{"compound": "Ba1 Cs1 I3", "space_group": "Pnma", "method": "HSE06", "calculated smallest valence-to-conduction band separation at the same k-point [eV]": 4.64, "calculated band-gap energy (incl. SOC) [eV]": 4.36}
{"compound": "Nb1 Si1 Y1", "space_group": "P4/nmm", "method": "r2SCAN", "bulk elastic modulus [GPa]": 107}
{"compound": "Cd3 S4 Zn1", "space_group": "Pmn2₁", "system": "substitutional In on the Cd site", "method": "a hydrogen-like model (on r2SCAN's band mass)", "remark": "a hydrogen-like estimate", "EC − ED (DD-RSH-CAM) [eV]": 0.03, "DD-RSH-CAM energy separation between the deepest defect level and the nearer of the VBM and CBM [eV]": 0.03}
{"compound": "Fe3 Pd8", "space_group": "C2/m", "method": "r2SCAN+rVV10", "E_form [eV per atom]": -0.15}
{"compound": "Cu (copper)", "method": "r2SCAN", "net spin moment [μ_B/atom]": 0.00}
{"compound": "rocksaline MgWN₂", "method": "HSE06", "calculated band gap [eV]": 1.59}
{"compound": "arsenopyrite-type RuSbTe", "method": "r2SCAN+rVV10, with faces that a learned potential relaxed and DFT didn't", "nanoparticle formation energy ΔEf at a size of 5 nm, using slab models relaxed only with a machine-learned interatomic potential [eV per atom]": -0.124}
{"compound": "Hf1 N5 Y4", "space_group": "I4/m", "method": "r2SCAN", "net spin moment [μ_B/atom]": 0.00}
{"compound": "YMoO3", "space_group": "Pnma", "system": "(121) surface", "method": "r2SCAN", "adsorption energy of the undissociated H₂O molecule with the r²SCAN meta-GGA [eV]": -1.42}
{"compound": "zircon-type scandium vanadate (100) surface", "method": "HSE06, as a correction to r2SCAN", "HSE06 electron affinity [eV]": 4.66, "ionization potential from the HSE06 hybrid functional [eV]": 8.82}
{"compound": "Rb2WO4", "space_group": "C2/m", "method": "r2SCAN", "net spin moment [μ_B/atom]": 0.00}
{"compound": "Ge3 Sc3 Zr1", "space_group": "R3c", "system": "neutral vacant Sc site", "method": "r2SCAN", "vacancy-induced Δμ_tot [μ_B]": 0.00}
{"compound": "As1 Bi3 Te6", "space_group": "P2₁/m", "method": "r2SCAN+rVV10", "volume [Å^3/atom]": 34.9}
{"compound": "tetragonal tungsten disilicide (110) surface", "space_group": "I4/mmm", "method": "RPBE", "E_ads(N) from RPBE [eV]": -0.59, "E_ads(O) from RPBE [eV]": -0.65, "RPBE adsorption energy of N relative to that of O [eV]": 0.064}
{"compound": "Ni7SnGe12O32", "space_group": "Cm", "system": "carriers: holes", "method": "HSE06 with spin-orbit coupling where it matters, at 300 K", "remark": "without spin-orbit coupling", "hole density-of-states effective mass (HSE06) [m_e]": 3.21}
{"compound": "SnS₂ (tin disulfide)", "space_group": "Fd3̄m", "method": "r2SCANh", "calculated smallest valence-to-conduction band separation at the same k-point [eV]": 2.22, "calculated band-gap energy (incl. SOC) [eV]": 2.13, "crystal density [g/cm3]": 4.30, "energy relative to competing phases [meV/atom]": -82, "experiment": "SnS2 (2H): band gap = 2.18 eV; SnS2 (P-3m1): smallest direct gap = 2.88 eV (optical measurement); SnS2 (α): density = 4.5 g/cm³"}
{"compound": "Ba9Ca17SnO27", "space_group": "P3m1", "method": "r2SCAN0", "net spin moment [μ_B/atom]": 0.00}
{"compound": "Ag1 P1 Rb2 S4", "space_group": "P1̄", "method": "r2SCAN", "hydrogenic donor binding energy [meV]": 200.0, "hydrogenic donor radius [angstrom]": 5.4, "ε_static (point-charge screening)": 7.3}
{"compound": "C3 Ta2 V2 (0001) surface", "space_group": "R3̄m", "method": "r2SCAN", "E_vac − EF [eV]": 4.41}
{"compound": "Mn1 O12 Sr4 Ti3", "space_group": "Im3̄m", "method": "r2SCAN+U", "volume [Å^3/atom]": 11.7}
{"compound": "MgSnF4", "space_group": "C2", "method": "DD-RSH-CAM", "calculated DD-RSH-CAM band gap [eV]": 6.18}
{"compound": "Li2 Mg2 O11 Si4", "space_group": "P1̄", "method": "r2SCAN", "volume [Å^3/atom]": 10.7}
{"compound": "Ga1 Hf2 P2 Sb1", "space_group": "P4̄m2", "method": "r2SCAN+rVV10", "volume [Å^3/atom]": 18.8}
{"compound": "Ga3 Ta5 (101) surface", "space_group": "I4/mcm", "method": "r2SCAN", "E_vac − EF [eV]": 4.26}